Task: estimate the PBEsol result for bcc Fe (Im-3m).
Answer: θ<sub>D</sub> from the mean sound velocity 519.8 K
As measured, Fe (Im-3m) has a Debye temperature of 470 K (α).

Q: What does CHGNet 0.3.0 (machine-learned potential) give for WGe<sub>2</sub> (I4/mmm)?
A: The average volume per atom is 15 Å³/atom.

Q: What does revPBE give for LaCrGe<sub>3</sub> (P6<sub>3</sub>/mmc) (-3% (0001) biaxial strain)?
A: The D(E) averaged from about 0.2 eV below to about 0.2 eV above E<sub>F</sub> is 0.372 states/eV per atom, the spin polarization near the Fermi level is -62.00 % and the largest single-site spin moment (m<sub>max</sub>) is 1.342 Bohr magnetons.
Experiment gives unstrained LaCrGe3 (hexagonal perovskite, P63/mmc) an ordered moment of 1.4 μB (for Cr, 5 K, neutron powder diffraction).

Q: What does PBEsol give for CuZn (R-3m)?
A: The D(E) averaged from about 0.2 eV below to about 0.2 eV above E<sub>F</sub> is 0.272 states/eV per atom and the Fermi velocity averaged over the Fermi surface is 11.55 10⁵ m/s.

Task: estimate the PBE result for Pr<sub>5</sub>Co<sub>2</sub>Sb (I4/mcm).
Answer: unit-cell edge length a 7.954 Å and unit cell dimension c 13.73 Å

Q: What does r2SCAN give for Ca<sub>2</sub>RhO<sub>4</sub> (Cmce)?
A: The average volume per atom is 12 Å³/atom.

Q: What does LDA give for Mn<sub>2</sub>NCl (P3m1)?
A: The D(E) averaged from about 0.2 eV below to about 0.2 eV above E<sub>F</sub> is 0.706 states/eV per atom, the Fermi velocity averaged over the Fermi surface is 1.820 10⁵ m/s, the spin polarization near the Fermi level is 34.87 % and the largest single-site spin moment (m<sub>max</sub>) is 3.462 Bohr magnetons.

Q: What does PET-MAD-S 1.6 (machine-learned potential) give for WSi<sub>3</sub>C<sub>4</sub> (P3m1)?
A: The E<sub>f</sub> is 0.0 eV atom⁻¹.

Q: What does r2SCAN give for Si3GeN4SeO (P1)?
A: The unit-cell edge length a is 4.888 Å, the lattice constant b is 5.531 Å, the unit cell dimension c is 5.556 Å, the crystallographic density D<sub>x</sub> is 3.922 g/cm3, the nearest-neighbor distance averaged over all atoms is 1.765 Å and the min. Se–1NN distance is 2.234 Å.

Task: estimate the SevenNet-l3i5 (machine-learned potential) result for Au<sub>2</sub>S<sub>3</sub> (Fdd2).
Answer: average volume per atom 22 Å³/atom

Q: What does PBEsol give for Fe<sub>2</sub>SnPb (P-6m2)?
A: The average volume per atom is 18 Å³/atom.

Q: What does PBE give for a freestanding sheet of SnZrF<sub>6</sub> (ε<sub>biax</sub> = +0.5% in plane)?
A: The calculated energy band gap is 4.9 eV.

Task: estimate the PBEsol result for MgZn<sub>2</sub>Se<sub>3</sub> (P3m1).
Answer: electron effective mass 0.11 m₀

Q: What does revPBE+D3 give for antifluorite Li<sub>2</sub>Te (Fm-3m) (under uniaxial strain of -1.5% in the [001] direction)?
A: The average volume per atom is 22 Å³/atom.
As measured, unstrained Li2Te (Fm-3m) has a volume of 22.93 Å³/atom (diffraction).

Q: What does PBEsol give for Pt<sub>2</sub>NCl (P-4m2) (remark: doubtful)?
A: The unit cell dimension c is 6.523 Å.

Task: estimate the PBE result for K<sub>2</sub>La<sub>2</sub>Hf<sub>3</sub>O<sub>10</sub> (I4/mmm).
Answer: crystallographic density D<sub>x</sub> 6.732 g/cm3, nearest-neighbor distance averaged over all atoms 2.168 Å, unit-cell edge length a 4.069 Å, unit cell dimension c 31.32 Å and average first-shell bond length around the Hf site 2.011 Å